Simulation summary

crystal	symmetry	case	experiment	method	remark	result
GaVTa	Imma	biaxial ε∥ = +0.5%, (100) plane	-	HSE06 hybrid DFT	-	computed band gap 0.00 eV
Hg2CdMg3S6	C2/m	-	-	r2SCAN meta-GGA	-	harmonic mean of the directional hole effective masses 1.061 mₑ
Y5In	P4/mmm	-	-	HSE06 hybrid DFT	-	D(E) averaged from about 0.2 eV below to about 0.2 eV above EF 1.112 states/eV per atom; Hill-averaged shear modulus GH 21.45 GPa; Hill Young's modulus EH 55.22 GPa; c11 73.73 GPa; c12 17.43 GPa; c13 38.26 GPa
Cu4Zr6TiSc	I4mm	biaxial ε∥ = +2.4%, (001) plane	-	r2SCAN meta-GGA	without LO-TO splitting	highest Γ-point phonon frequency 242 1/cm
Hf4N	Pm-3m	uniaxial [001] strain of -2.25%	-	revTPSS	-	computed band gap 0.00 eV
Sc2H2FBr3	P3m1	-	-	rVV10	-	frequency of the lowest Γ-point optical mode (negative values denote imaginary frequencies) 22.43 1/cm
TlLi2PO4	I-42m	uniaxial [100] strain of -0.5%	-	DFT (PBEsol)	-	cell volume per atom 12.3 Å³ per atom
SnPbNa2Cl6	R3	-	-	DFT (PBEsol)	-	computed band gap 3.03 eV
FeB-type hafnium monosilicide	Pnma	at a pressure of 7.5 GPa	HfSi (Pnma) at ambient pressure: volume = 16.97 Å³/atom (diffraction)	DFT (PBEsol)	-	cell volume per atom 16.0 Å³ per atom
SnPbSSe	Cm	-	-	DFT (PBEsol)	doubtful	εs 84.1
SnNi3	I4/mmm	biaxial ε∥ = -3%, (110) plane	unstrained SnNi3 (P63/mmc): band gap = 0 eV (a metal, no gap)	DFT (PBEsol)	-	computed band gap 0.00 eV
ordered Ge0.75Si0.25	Pmma	biaxial ε∥ = +1.5%, (010) plane	-	PET-MAD-S 1.6 (machine-learned potential)	-	strain energy 4.708 meV/atom; mean in-plane stress (negative in compression) 2.199 GPa
CoMo	P4/mmm	biaxial ε∥ = +2%, (001) plane	-	BEEF-vdW	-	frequency of the lowest Γ-point optical mode (negative values denote imaginary frequencies) 167.4 1/cm
ZnHg3Se4	Cm	-	-	r2SCAN meta-GGA	-	cell volume per atom 27.7 Å³ per atom
hexagonal hafnium diboride	-	-	-	LAK	-	D(E) averaged from about 0.4 eV below to about 0.4 eV above EF 0.096 states/eV per atom
trihafnium tetranitride (Hf3N4)	C2/m	-	Hf3N4 (I-43d): band gap = 1.8 eV (at an unstated temperature, by x-ray absorption and emission)	GLLB-SC	-	computed direct gap Eg,dir 2.307 eV